Q: What does r²SCAN give for hexagonal NdMgGa in P6̄2m, #189 (remark: 4f levels left out)?
A: The calculated bandgap is 0.0 eV.

Q: What does G₀W₀@r2SCAN give for αII-VO(PO₄)?
A: The minimum vertical band gap from one-shot GW with spin-orbit coupling is 4.10 eV and the calculated minimum direct gap minus fundamental gap from G0W0 with spin-orbit coupling is 0.08 eV.

Task: estimate the r²SCAN result for the (011) surface of Hf3PtN in Cmcm.
Answer: specific surface energy 2.2 J m-2

Task: estimate the G0W0 with spin-orbit coupling result for rhombohedral La₃BiO₆ in R3̄, #148.
Answer: calculated bandgap 4.1 eV

Task: estimate the r2SCAN's bands fitted to HSE06's (with spin-orbit coupling) result for Cu2ZnSiSe3S in P1 (temperature: 900, bands: hse06, carriers: holes, doping: 19).
Answer: electronic band gap used (HSE06 hybrid functional, spin-orbit effects included) 2.11 eV

Experimentally, Sc5Si3 (P63/mcm) has a formation enthalpy of -719.1 kJ/mol, or -0.9316 eV/atom (solute-solvent drop calorimetry at 1473 K).
Task: estimate the r²SCAN result for hexagonal Sc₅Si₃ in P6₃/mcm, #193.
Answer: E_f -0.8 eV atom⁻¹

Task: estimate the r²SCAN result for Ti4Ni4Si7 in I4/mmm.
Answer: E_f -0.7 eV atom⁻¹

Q: What does HSE06 give for triclinic Mg₂Zr₅O₁₂ in P1̄, #2?
A: The calculated bandgap is 5.7 eV.